Simulation summary

Task: estimate the PET-OMAD-S (machine-learned potential) result for Al1 Ca1 Zn1 (space group P4/nmm, #129) (remark: without LO-TO splitting).
Answer: maximum zone-center phonon frequency (no LO-TO splitting) 268 cm⁻¹

Task: estimate the B3LYP+SOC result for ordered Mg$_{0.5}$Hg$_{0.5}$Te (space group P$\bar{4}$m2, #115) ((001)-plane biaxial strain: -1%) (remark: without LO-TO splitting).
Answer: maximum zone-center phonon frequency (no LO-TO splitting) 243 cm⁻¹

Task: estimate the r²SCAN+D3(BJ) result for WTiSe3Te (space group P3m1) (remark: without LO-TO splitting).
Answer: maximum zone-center phonon frequency (no LO-TO splitting) 338 cm⁻¹

Task: estimate the DFT-PBEsol result for ordered Cd$_{0.2}$Hg$_{0.8}$S$_{0.8}$Se$_{0.2}$ (space group R3m, #160) (remark: without LO-TO splitting).
Answer: maximum zone-center phonon frequency (no LO-TO splitting) 283 cm⁻¹

Task: estimate the DFT-PBEsol result for Al1 Co7 (space group Fm$\bar{3}$m, #225) (+1.5% uniaxial deformation along [001]) (remark: without LO-TO splitting).
Answer: maximum zone-center phonon frequency (no LO-TO splitting) 386 cm⁻¹

Task: estimate the SevenNet-0 (machine-learned potential) result for Cs1 I1 O6 Sn1 (space group P312, #149) (remark: without LO-TO splitting).
Answer: maximum zone-center phonon frequency (no LO-TO splitting) 601 cm⁻¹

Experimentally, Ag1 In1 Te2 (I-42d) has a highest zone-centre phonon of 168 cm⁻¹ (far-infrared reflectivity).
Q: What does DFT-PBEsol give for Ag1 In1 Te2 (space group R$\bar{3}$m, #166) (remark: without LO-TO splitting)?
A: The maximum zone-center phonon frequency (no LO-TO splitting) is 129 cm⁻¹.

Task: estimate the DFT-r2SCAN result for Mg2Zr2Al (space group I4/mmm) (remark: without LO-TO splitting).
Answer: maximum zone-center phonon frequency (no LO-TO splitting) 315 cm⁻¹

Task: estimate the DFT-r2SCAN result for Rb3NaAuICl2 (space group Pm) (remark: without LO-TO splitting).
Answer: maximum zone-center phonon frequency (no LO-TO splitting) 151 cm⁻¹

Task: estimate the DFT-r2SCAN result for merenskyite (PdTe$_{2}$) (uniaxial strain ∥ [0001]: -2.25%, transverse dimensions constant) (remark: without LO-TO splitting).
Answer: maximum zone-center phonon frequency (no LO-TO splitting) 181 cm⁻¹

Q: What does SevenNet-0 (machine-learned potential) give for Si2 Ta1 (space group Fddd, #70) ([100], [001] shear strain component = +2.25%) (remark: without LO-TO splitting)?
A: The maximum zone-center phonon frequency (no LO-TO splitting) is 330 cm⁻¹.

Q: What does DFT-r2SCAN give for Ca1 Lu1 Mg1 O6 W1 (space group Cm, #8) (using the CaMgScWO$_{6}$ cell parameters) (remark: without LO-TO splitting)?
A: The maximum zone-center phonon frequency (no LO-TO splitting) is 837 cm⁻¹.